crystal & symmetry & case & functional & result & observed \\
\hline
ordered InP$_{0.5}$As$_{0.25}$Sb$_{0.25}$ & R3m & - & DFT (PBE) & unit-cell parameter a 4.370 Å; c lattice constant 42.99 Å; ρ$_{calc}$ 5.030 g cm⁻³; average distance from each atom to its closest neighbor 2.633 Å & - \\
YV3Fe4O12 & C2/m & - & PBE+U & unit-cell parameter a 10.61 Å; unit-cell edge length b 7.594 Å; c lattice constant 7.540 Å; β (conventional cell) 134.7 ° & - \\
AlGaZnO$_{4}$ & R3m & uniaxially strained by +1.5% along [11$\bar{2}$0] & DFT (PBE) & unit-cell parameter a 3.146 Å; c lattice constant 26.00 Å; ρ$_{calc}$ 4.995 g cm⁻³; average distance from each atom to its closest neighbor 1.942 Å; shortest Al–neighbor distance in the first coordination shell 2.003 Å; distance from Al to its farthest first-shell neighbor 2.073 Å & - \\
ordered KTa$_{0.5}$Nb$_{0.5}$S$_{3}$ & P4/mmm & - & DFT-LDA & unit-cell parameter a 4.775 Å; c lattice constant 9.552 Å; ρ$_{calc}$ 4.150 g cm⁻³; average distance from each atom to its closest neighbor 2.584 Å & - \\
RbBSe3 & P21/c & - & r2SCAN meta-GGA & unit-cell parameter a 7.358 Å; unit-cell edge length b 12.50 Å; c lattice constant 6.224 Å; ρ$_{calc}$ 3.994 g cm⁻³; average distance from each atom to its closest neighbor 2.354 Å; β (conventional cell) 104.6 ° & a = 7.279, b = 12.385, c = 6.169 Å (X-ray diffraction, on the paper's own axes) \\
BaSrNbTiO6 & P4mm & -2.4% biaxial strain in the (001) plane & DFT (PBEsol) & unit-cell parameter a 3.905 Å; c lattice constant 8.110 Å; ρ$_{calc}$ 6.199 g cm⁻³; average distance from each atom to its closest neighbor 2.120 Å; shortest O–neighbor distance in the first coordination shell 1.953 Å; distance from O to its farthest first-shell neighbor 2.069 Å & - \\
ordered Sn$_{0.5}$Si$_{0.5}$SSe & - & free-standing 2D crystal & r2SCAN meta-GGA & unit-cell parameter a 3.570 Å; unit-cell edge length b 6.231 Å; average distance from each atom to its closest neighbor 2.439 Å; separation of the outermost nuclei along the surface normal 2.926 Å; shortest Sn–neighbor distance in the first coordination shell 2.567 Å; distance from Sn to its farthest first-shell neighbor 2.652 Å & - \\
ordered Si$_{0.375}$Ge$_{0.625}$ & Pmm2 & (100) plane strained biaxially by -1.5% & r2SCAN meta-GGA & unit-cell parameter a 3.974 Å; unit-cell edge length b 7.774 Å; c lattice constant 5.483 Å; ρ$_{calc}$ 4.386 g cm⁻³; average distance from each atom to its closest neighbor 2.375 Å; shortest Ge–neighbor distance in the first coordination shell 2.386 Å & - \\